r²SCAN+rVV10 run on FeTe2 [C2/m] finished: ΔHf = -0.06 eV/atom [measured: FeTe2 (Pnnm): formation enthalpy -17.2 kcal/mol (298 K)]
r²SCAN+U run on Fe₆BaK₂O₁₁ [P4bm, tetragonal] finished: total magnetic moment per atom = 0.00 Bohr magnetons per atom
DFT (r2SCAN) run on Ir₉Rh₃Fe₄ [Pm3̄m, cubic] finished: total magnetic moment per atom = 0.00 Bohr magnetons per atom
DFT (r2SCAN) run on KCu2Cl4F [P21/c] finished: crystallographic density Dx = 3.00 g/cm³, ΔE vs. competing phases = 24 meV atom⁻¹, E_coh per atom = 3.17 eV/atom
r²SCAN+rVV10 run on yttrium platinum bismuth (YPtBi) [F4̄3m, cubic] finished: ΔHf = -1.16 eV/atom
r²SCAN+rVV10 run on VNi3P3 [Cmcm] finished: total magnetic moment per atom = 0.00 Bohr magnetons per atom
hybrid DFT (HSE06) run on cobalt difluoride (CoF₂) [Pbcn, orthorhombic] finished: theoretical smallest direct gap = 5.06 eV
DFT (r2SCAN) run on PdScB [Pmmm, orthorhombic] finished: incompressibility = 155 GPa
r²SCAN+U run on Co3AuO6 [P-1] finished: theoretical smallest direct gap = 1.02 eV
hybrid DFT (HSE06) run on cubic vacancy-ordered double perovskite rubidium hexaiodotellurate(IV) finished: theoretical band-gap energy = 1.71 eV [measured: Rb2TeI6 (P4/mnc): optical gap 1.46 eV (300 K, diffuse reflectance)]
DFT (r2SCAN) run on quaternary Heusler CoFeMnGe finished: total magnetic moment per atom = 1.01 Bohr magnetons per atom [measured: saturation moment per atom 1.052 μB (5 K, SQUID magnetometry)]
r²SCAN+rVV10 run on RuHgCu₂Se₄ [P2₁, monoclinic] finished: ΔHf = -0.28 eV/atom
DFT (r2SCAN) run on Co₃CrSm₂Si₄ [P4̄m2, tetragonal] finished: average volume per atom = 15.5 Å³ per atom
GW (G0W0@r²SCAN) run on Ti₃Li₂NaH₃F₁₈ [P1, triclinic] finished: theoretical band-gap energy = 9.18 eV
DFT (r2SCAN) run on B3NO6 [P1] finished: ΔHf = -1.88 eV/atom
DFT (r2SCAN) run on GaCu₂Ge [P2₁/m, monoclinic] finished: average volume per atom = 15.5 Å³ per atom
DFT (r2SCAN) run on Al₄Fe₇Ge₆ [Im3̄m, cubic] finished: total magnetic moment per atom = 0.57 Bohr magnetons per atom
DFT (r2SCAN) run on Nb₂Sr₃CS₄ [P2/m, monoclinic] finished: crystallographic density Dx = 4.29 g/cm³, ΔE vs. competing phases = 72 meV atom⁻¹, E_coh per atom = 5.56 eV/atom, N(EF) = 0.16 per eV per atom
r²SCAN+rVV10 run on Sc₃Se₄ [C2/m, monoclinic] finished: total magnetic moment per atom = 0.00 Bohr magnetons per atom
DFT (r2SCAN) run on RhFe₃ [Fm3̄m, cubic] finished: modulus of elasticity in shear = 87 GPa, elastic modulus (E) = 229 GPa
DFT (r2SCAN) run on Ti3Co20B6 [Fm-3m], (110) surface finished: E_surf = 2.77 J/m2
DFT (r2SCAN) run on (100)-oriented NiScAs surface [F4̄3m, cubic], treated as non-magnetic finished: E_surf = 1.58 J/m2
DFT (r2SCAN) run on Pd₁₂Co₂Cu₂S₇ [P4̄3m, cubic] (remark: the magnetic order is undecided) finished: maximum local magnetic moment = 1.84 μ_B, Js = 0.00 T, absolute value of the spin polarization at EF = 0.00 %, E(lowest non-FM order) − E(FM) = -3 meV per magnetic atom
DFT (r2SCAN) run on Ca₄C₃ [P6/mmm, hexagonal] finished: maximum local magnetic moment = 0.08 μ_B, Js = 0.07 T, absolute value of the spin polarization at EF = 17 %
DFT (r2SCAN) run on Nb₆Si [R3̄m, rhombohedral] finished: crystallographic density Dx = 8.03 g/cm³, ΔE vs. competing phases = 136 meV atom⁻¹, E_coh per atom = 6.33 eV/atom, N(EF) = 0.59 per eV per atom
r²SCAN+U run on molybdenum(III) fluoride (MoF₃) [Pm3̄m, cubic] finished: maximum local magnetic moment = 1.74 μ_B, Js = 0.00 T, E(lowest non-FM order) − E(FM) = -91 meV per magnetic atom [measured: MoF3 (distorted ReO3 type, R-3c): ordered moment 3 μB (for Mo)]
r²SCAN+rVV10 run on TiGeNbTe₄ [P1̄, triclinic] finished: ΔHf = -0.59 eV/atom
DFT (r2SCAN) run on Sn₅Fe₃La₂ [C2/m, monoclinic] finished: crystallographic density Dx = 7.58 g/cm³, ΔE vs. competing phases = 185 meV atom⁻¹, E_coh per atom = 4.08 eV/atom, N(EF) = 0.43 per eV per atom
DFT (r2SCAN) run on InThMo2N5 [R3] finished: crystallographic density Dx = 8.47 g/cm³, ΔE vs. competing phases = 124 meV atom⁻¹, E_coh per atom = 5.58 eV/atom, N(EF) = 0.16 per eV per atom
r²SCAN+rVV10 run on Mg₄Si₂O₇(OH)₂·H₂O [Cm, monoclinic] finished: modulus of elasticity in shear = 26 GPa, elastic modulus (E) = 70 GPa
DFT (r2SCAN) run on K3DyF6 [P-62m] finished: incompressibility = 17 GPa
r²SCAN+U+rVV10, by a search for non-collinear orders run on Mn2NF3 [F-43m] finished: total magnetization from a noncollinear calculation = 8.00 μB per formula unit